Computed values

Co2AgGe (Fm-3m), at the lattice parameters of LiCo2Ge / r²SCAN / density of states within about 0.2 eV of the Fermi energy 0.868 states/eV per atom / average v_F 3.674 10⁵ m/s / spin polarisation near the Fermi level -44.85 % / max. atomic spin moment m_s 0.720 μB
PtRuHfSi2 (I-4m2) / r²SCAN / basal-plane ρλ 16.71 10⁻¹⁶ Ω m² / c-axis resistivity scaling figure of merit (ρ_0λ) 9.686 10⁻¹⁶ Ω m² / ν (Hill average) 0.303 / v_L (polycrystal) 5.464 km/s / transverse sound velocity v_t of the polycrystalline aggregate 2.903 km/s / Debye temperature from elastic constants 388.3 K
ScGaN2 (Cm) / PET-OMAD-S (machine-learned potential) (remark: doubtful: the cell and its end members may not have kept one structure) / enthalpy of mixing ΔH_mix from the P63mc end members GaN and ScN 140.1 meV per atom
Zn2MgO3 (I4/mmm) / HSE / theoretical band gap 3.39 eV; vs experimental value: Zn2MgO3 (alloy, P63mc): band gap 3.99 eV (film, optical transmission)